DFT results

As2CdO6 in P-31m, (11-20) surface, 7.3 Å thick film
functional: DFT (PBE)
remark: doubtful: it includes the strain energy of another functional's geometry
surface formation energy: 0.95 J/m²

AlGa4P5, thin (100)-oriented layer, thickness ≈ 9 Å, indexed as {310} in the underlying cubic cell, In substituted for the outermost Ga
functional: DFT (PBE)
electron affinity χ: 3.23 eV

Ge2N8Si3Sn in Pm
functional: DFT (PBEsol)
mixing energy relative to GeSi2N4 and GeSn2N4 in the Pm structure: 89.42 meV per atom

CdHgZnSe3 in P3m1, (11-20) surface, 6.4 Å film
functional: DFT (PBEsol)
ionization potential (IP): 5.61 eV

Ga5P2As2Sb in Cm
functional: PET-MAD-S 1.6 (machine-learned potential)
volume: 22.8 Å³ per atom

Ge3O8Si in C2, neutral vacancy on the O sublattice (site 3 of 4), 24 atoms/cell
functional: HSE06@PBE
computed width of the largest electronic gap close to E_F: 5.523 eV
computed HOMO-LUMO energy gap ΔE_HL: 5.523 eV

AlGa2In9N12 in P31m
functional: DFT-LDA
mixing energy relative to In3AlN4 and In3GaN4 in the P3m1 structure: -0.836 meV per atom

alpha-Zr in P63/mmc
functional: DFT (PBEsol)
volume: 22.5 Å³ per atom
observed: volume = 23.28 Å³/atom (diffraction)

NiPtSi in I-4m2, (100) surface, 5.8 Å thick film
functional: DFT (PBEsol)
average nearest-neighbor distance ⟨d_NN⟩: 2.329 Å
vertical distance between the film's topmost and bottommost nuclei: 3.911 Å
shortest interatomic contact: 2.299 Å

HgS2Zn in P3m1, neutral Hg antisite on the Zn site (site 2 of 3), 36-site supercell, all Δμ = 0 relative to the elemental phases
functional: DFT (PBE)
E_form: 1.26 eV

CoIr2 in P-3m1
functional: PW91
DOS within ~0.2 eV of E_F: 1.068 states/eV per atom
average Fermi velocity: 4.632 10⁵ m/s
electron spin polarization in an energy window around E_F: -17.01 %
maximum local spin moment: 1.472 Bohr magnetons

GeO8SiZr2 in I-4, neutral vacancy on the O sublattice (next to 1 Ge), 24-site supercell, all Δμ = 0 relative to the elemental phases
functional: SevenNet-l3i5 (machine-learned potential)
E_form: 3.65 eV

pyrite-type As2Pd, (001) surface, 12.0 Å thick film
functional: optB88-vdW
WF: 5.10 eV

Na3PN2O6 in Imm2, (010) surface, 15.7 Å film
functional: DFT (PBEsol)
surface formation energy: 0.19 J/m²

defect chalcopyrite CdIn2Se4
functional: DFT (PBE)
bulk modulus B_0: 24 GPa

LaNaO2 in R-3m, (11-20) surface, 5.4 Å thick film
functional: HSE06@PBE
computed lowest direct bandgap: 3.111 eV